Simulation summary

At the LDA level, In2GaP3 (space group Imm2) shows an atomic volume of 23.1 A^3/atom.
In experiments on AgY (Pm-3m), the volume is 23.70 Å³/atom (diffraction). At the PET-MAD-S 1.6 (machine-learned potential) level, AgY (space group Pm-3m) shows an atomic volume of 24.0 A^3/atom.
According to PET-OMat-S (machine-learned potential), NiPtCo2Si4 (space group Pm) (P = 6 GPa) has an atomic volume of 12.4 A^3/atom.
According to PBE+D3(BJ), Al2PAs (space group R3m) ((0001)-plane biaxial strain: +1.5%) has an atomic volume of 22.0 A^3/atom.